Calculated properties

crystal, space group, method, computed band gap [eV], measured
orthorhombic CdP2, -, HSE06+D3, 2.1, "CdP2 (P43212): band gap 2.06 eV (single crystal, 300 K)"
Na2ZnNb(PO4)3, "Cc, No. 9", hybrid DFT (HSE06), 4.0, -
wurtzite InP, "P63mc, No. 186", HSE06 with spin-orbit coupling, 1.4, "InP (P63mc): band gap 1.42 eV (nanostructure, 300 K, photoluminescence)"
ordered PtSe0.5S0.5, "P-4m2, No. 115", hybrid DFT (HSE06), 1.4, -
CsSr2Nb3O10, P4/mmm, DFT (r2SCAN), 2.0, -
Lu2MoO6, C2/c, an optimally tuned hybrid with spin-orbit coupling, 4.0, -
Cu2Si, "Fm-3m, No. 225", DFT (r2SCAN), 0.0, -
KPtAs, "P213, No. 198", DFT (r2SCAN), 0.0, -
Ca2Bi10O17, "P1, No. 1", DD-r2SCANH with spin-orbit coupling, 3.8, -
LaPtSbO6, "P312, No. 149", hybrid DFT (HSE06), 4.2, -
orthorhombic BeSiN2, -, QSGW, 8.3, -
Li3TaO4, "P2/c, No. 13", r2SCAN+rVV10, 5.1, "Li3TaO4 (alloy, Fm-3m): band gap 4.65 eV"